HfRhGe in P-62m by r²SCAN → cell volume per atom 16.2 Å³/atom
Mo2SbS2 in P21/m, -2% strain applied along the [001] axis by GGA-PBE → cell volume per atom 19.1 Å³/atom; vs experiment: unstrained Mo2SbS2 (P21/m): volume 18.68 Å³/atom (diffraction)
GeSiN2O in P21 by revPBE+D3(BJ)-ATM → cell volume per atom 12.7 Å³/atom
Ga3SbN4 in P3m1 by r2SCAN+SOC → cell volume per atom 12.9 Å³/atom
CsTiSSe in Pmm2 by MACE-MPA-0 (machine-learned potential) → cell volume per atom 34.7 Å³/atom
corundum-type In2O3, +0.75% strain applied along the [11-20] axis by PET-OMat-S (machine-learned potential) → cell volume per atom 13.3 Å³/atom; vs experiment: unstrained In2O3 (R-3c): volume 12.61 Å³/atom (diffraction)
rock-salt SnP in Fm-3m by GGA-PBEsol → cell volume per atom 21.0 Å³/atom
HfPdSi in Pnma by GGA-PBE → cell volume per atom 16.3 Å³/atom; vs experiment: volume 16.05 Å³/atom (diffraction)
Na4AgF3Br2 in Immm, +1% uniaxial strain along [010] by GGA-PBEsol → cell volume per atom 18.4 Å³/atom
CdSnO3 in C2/m, (001) plane strained biaxially by -2% by PET-OMAD-S (machine-learned potential) → cell volume per atom 12.9 Å³/atom
CdZnC4N4S4 in I-4, -2.4% biaxial strain in the (001) plane by GGA-PBEsol → cell volume per atom 20.2 Å³/atom
BeTe in F-43m by PET-MAD-S 1.6 (machine-learned potential) → cell volume per atom 22.7 Å³/atom
WTe3O12 in Pmm2 by rev-vdW-DF2 → cell volume per atom 12.0 Å³/atom
wurtzite BP in P63mc, under an applied pressure of 2.5 GPa by WC → cell volume per atom 11.6 Å³/atom; vs experiment: BP (F-43m) at ambient pressure: volume 11.77 Å³/atom (diffraction)
RuCoNiSi6 in P3m1, -1% uniaxial strain along [1-100] by SevenNet-l3i5 (machine-learned potential) → cell volume per atom 13.6 Å³/atom
ZrHfN2 in P4/mmm by r²SCAN → cell volume per atom 11.8 Å³/atom
MnGa4 in Im-3m by GGA-PBEsol → cell volume per atom 17.0 Å³/atom
SnSiO4 in Pmn21, (001) plane strained biaxially by -2.4% by PET-MAD-S 1.6 (machine-learned potential) → cell volume per atom 9.7 Å³/atom
ZrTiSi2 in Pmmm, under an applied pressure of 6 GPa by MACE-MPA-0 (machine-learned potential) → cell volume per atom 15.4 Å³/atom
CsCl-type MgAu by GGA-PBE → cell volume per atom 17.8 Å³/atom; vs experiment: volume 17.48 Å³/atom (diffraction)
Ba2LaNbO6 in Fm-3m by GGA-PBEsol → cell volume per atom 16.1 Å³/atom; vs experiment: Ba2LaNbO6 (C2/m): volume 15.61 Å³/atom (300 K, diffraction)
Al7P4As3 in R3m, ordered R3m structure with 29% unlike-atom pairs by GGA-PBE → cell volume per atom 22.0 Å³/atom
Pb2Ge2Se3Te3 in Cm by rVV10 → cell volume per atom 29.6 Å³/atom
Hf2CN in R-3m, +3% uniaxial strain along [0001] by DFT-LDA → cell volume per atom 11.8 Å³/atom